Calculated properties

Compound	Space group	Case	Theory	Result	lab value
PbFe12O19	P63/mmc	-	r²SCAN+U	theoretical least direct gap 2.18 eV	-
CaTiSiO5	C2/c	-	r²SCANh	volume 11.4 Å³ per atom	volume = 12.44 Å³/atom (diffraction)
willemite (Zn₂SiO₄)	-	-	vdW-DF-cx	volume 12.5 Å³ per atom	volume = 12.52 Å³/atom (diffraction)
CdCl2-type NiCl₂	No. 166	-	r²SCAN-L	lattice constant a 3.476 Å; lattice constant c 17.957 Å	a = 3.481, c = 17.3 Å (CdCl2 type, 298 K)
wurtzite MgTe	P63mc	on the r2SCAN+rVV10 structure	QSGW	theoretical least direct gap 4.63 eV	band gap = 3.49 eV (β, wurtzite, direct)
Br2 Hg3 Se2	No. 12	r2SCAN+rVV10 optimized structure	CAM-B3LYP	theoretical band gap 4.86 eV	band gap = 2.22 eV (direct)
F6 K3 Y1	No. 14	-	HSE06+D3	lattice constant a 6.252 Å; lattice constant b 6.521 Å; lattice constant c 10.767 Å; cell angle β 124.27 degrees	a = 6.338, b = 6.543 Å (single crystal, single-crystal X-ray diffraction, on the paper's own axes)
kesterite-type Cu₂ZnGeS₄	-	r²SCAN-relaxed geometry	r²SCAN with independent particles and HSE06's gap, where absorption reaches 1 per μm	theoretical optical gap 1.99 eV	band gap = 2.25 eV (single crystal, spectroscopic ellipsometry at room temperature)
Eu	No. 229	-	rev-vdW-DF2	lattice constant a 4.275 Å	-
Cl2 Yb1	No. 61	-	r²SCAN+D4	formation energy -2.68 eV per atom	formation enthalpy = -181.8 kcal/mol (298 K, second-law vapor pressure)
chalcopyrite CuGaSe₂	No. 122	-	r²SCANh	isotropic shear modulus 32.7 GPa; isotropic Young's modulus 85.1 GPa; isotropic Poisson's ratio 0.299; elastic constant C11 97.6 GPa; elastic constant C12 56.1 GPa; elastic constant C13 57.6 GPa	-
B19 TiPd	-	-	OFR2	formation energy -0.55 eV per atom	-
Cl1 O1 V1	No. 59	-	r²SCANh	lattice constant a 3.307 Å; lattice constant b 3.749 Å; lattice constant c 8.222 Å	a = 3.77, b = 3.297, c = 7.907 Å (orthorhombic Pmmn, paramagnetic, 150 K, neutron powder diffraction, on the paper's own axes)
C15 LaPt₂	No. 227	-	MS2	formation energy -1.08 eV per atom	-
NdB6	Pm-3m	-	B3LYP	bulk modulus 176 GPa	bulk modulus = 205 GPa (200 K, from elastic constants)
Ga2 Ge1 Na2 S6	No. 43	-	r²SCAN0	volume 23.6 Å³ per atom	volume = 23.31 Å³/atom (293 K, diffraction)
MnSiO3	P21/c	-	PBE0	theoretical band gap 4.96 eV	-
O4 Os1	No. 15	-	r²SCANh	theoretical band gap 4.62 eV	-
trippkeite CuAs₂O₄	-	-	B3LYP	spin moment of Cu 0.73 μB	-
Al2 Mn3 O12 Si3	No. 230	-	B3LYP	isotropic shear modulus 89.4 GPa; isotropic Young's modulus 228 GPa; isotropic Poisson's ratio 0.274; elastic constant C11 289 GPa; elastic constant C12 108 GPa; elastic constant C13 108 GPa	shear modulus = 96.3 GPa (Brillouin scattering), Poisson's ratio = 0.274 (garnet, single crystal, 298 K, Hill average of single-crystal constants, resonance), C11 = 309.5 GPa (spessartite, garnet, single crystal, 298 K, 95 mol% spessartite), C12 = 113.5 GPa (spessartite, garnet, single crystal, 298 K, 95 mol% spessartite)
Ge1 In2 Na2 Se6	No. 9	r2SCAN+rVV10 optimized structure	HLE17	theoretical least direct gap 1.86 eV	band gap = 2.47 eV (monoclinic)
I1 Li1 O3	No. 173	-	PBE0	lattice constant a 5.485 Å; lattice constant c 5.199 Å	a = 5.481, c = 5.171 Å (α, single crystal)
Bi1 Cs1 Ge1 S4	No. 14	-	GGA-PBEsol	theoretical least direct gap 1.85 eV	-
Co1 P1 S3	No. 12	-	optB88-vdW	longitudinal speed of sound 4.62 km/s; transverse speed of sound 2.56 km/s; Debye temperature 274 K	-